Simulation summary

RPA@r²SCAN predicts that Co3Al2B2 (space group Cmmm) (remark: doubtful: it includes the strain energy of another functional's geometry) has a formation enthalpy of -0.29 eV per atom.
SG4 predicts that Ta5Ga3 (space group I4/mcm) (remark: doubtful: it includes the strain energy of another functional's geometry) has a formation enthalpy of -0.32 eV per atom. As measured, it has a formation enthalpy of -226.4 kJ/mol (powder, direct synthesis calorimetry at 1373 K).
HSE gives monoclinic ordered MgGeP1.5As0.5 (space group C2) a formation enthalpy of -0.37 eV per atom.
SCAN gives orthorhombic TaPt2Ni (space group Pmmn) (remark: doubtful: it includes the strain energy of another functional's geometry) a formation enthalpy of -0.79 eV per atom.
rVV10 gives monoclinic C4H8N2S4 (space group C2/m) a formation enthalpy of -0.07 eV per atom.
GGA-PBEsol gives monoclinic MnRuSi2 (space group P21) a formation enthalpy of -0.61 eV per atom.
RPA@r²SCAN predicts that AgZnPO4 (space group I-4) has a formation enthalpy of -1.77 eV per atom.
MACE-MPA-0 (machine-learned potential) predicts that orthorhombic NbAg2 (space group Immm) has a formation enthalpy of 0.26 eV per atom.
HSE gives hexagonal V4ZnC2As (space group P-6m2) a formation enthalpy of -0.57 eV per atom.
GGA-PBEsol predicts that trigonal ordered In0.25Al0.75As0.5P0.5 (space group P3m1) has a formation enthalpy of -0.40 eV per atom.
PET-MAD-S 1.6+D3(BJ) (machine-learned potential) predicts that InN (space group P42/mnm) has a formation enthalpy of -0.12 eV per atom. In the lab, InN (P63mc) shows a formation enthalpy of -4.2 kcal/mol (298 K).
GGA-PBEsol predicts that monoclinic ordered In0.6Ga0.4P0.4As0.6 (space group Cm) has a formation enthalpy of -0.24 eV per atom.
HSE gives trigonal Li7Au2 (space group P-31m) a formation enthalpy of -0.25 eV per atom.
PET-OMat-S (machine-learned potential) predicts that cubic TiRuFeAl (space group F-43m) has a formation enthalpy of -0.58 eV per atom.
LDA predicts that monoclinic ordered In0.25Al0.5Ga0.25As0.5P0.5 (space group Cm) (remark: doubtful: it includes the strain energy of another functional's geometry) has a formation enthalpy of -0.38 eV per atom.
PET-OMat-S (machine-learned potential) gives trigonal ordered Cs0.5K0.5GeBi (space group P3m1) a formation enthalpy of -0.15 eV per atom.
GGA-PBEsol predicts that monoclinic HfZrB (space group P2/m) has a formation enthalpy of -0.52 eV per atom.
r²SCAN predicts that LaNiBi (space group P63/mmc) has a formation enthalpy of -0.72 eV per atom.
GGA-PBEsol gives orthorhombic Cr4Mn3Ru (space group Pmmm) a formation enthalpy of 0.11 eV per atom.
AM05 gives cubic Mn3Ni (space group Pm-3n) (remark: doubtful: it includes the strain energy of another functional's geometry) a formation enthalpy of 0.00 eV per atom.
GGA-PBEsol predicts that orthorhombic ScHf2As (space group Cmcm) has a formation enthalpy of -0.67 eV per atom.
SOGGA predicts that trigonal ZrTaS2Te2 (space group P3m1) (remark: doubtful: it includes the strain energy of another functional's geometry) has a formation enthalpy of -0.91 eV per atom.
LDA gives tetragonal W5Mn3 (space group I4/mmm) (remark: doubtful: it includes the strain energy of another functional's geometry) a formation enthalpy of 0.14 eV per atom.
HSE gives triclinic Nb3VAu2 (space group P-1) (remark: doubtful: it includes the strain energy of another functional's geometry) a formation enthalpy of -0.10 eV per atom.
r²SCAN+rVV10 predicts that hexagonal TiNi6Ge6 (space group P6/mmm) (remark: doubtful: it includes the strain energy of another functional's geometry) has a formation enthalpy of -0.32 eV per atom.
GGA-PBEsol predicts that triclinic HfTa2AlC4 (space group P1) (P1 order with 50% unlike pairs) has a formation enthalpy of -0.49 eV per atom.
HSE predicts that Mn3Se4 (space group Fd-3m) (remark: not the ground state) has a formation enthalpy of -0.79 eV per atom.
r²SCAN-L predicts that trigonal TiPt2Se3Te3 (space group P31m) (remark: doubtful: it includes the strain energy of another functional's geometry) has a formation enthalpy of -0.54 eV per atom.
optB88-vdW predicts that rhombohedral Pt3Au2Ga2 (space group R-3m) (remark: doubtful: it includes the strain energy of another functional's geometry) has a formation enthalpy of -0.28 eV per atom.
PET-OMat-S (machine-learned potential) predicts that orthorhombic VNi5 (space group Cmmm) has a formation enthalpy of -0.17 eV per atom.
PBEsol+D3(BJ) gives monoclinic Li2ZnSiS2Te2 (space group C2) (remark: doubtful: it includes the strain energy of another functional's geometry) a formation enthalpy of -0.72 eV per atom.
r²SCAN+D3(BJ) gives monoclinic Cs6H4ClF (space group C2/m) a formation enthalpy of -1.05 eV per atom.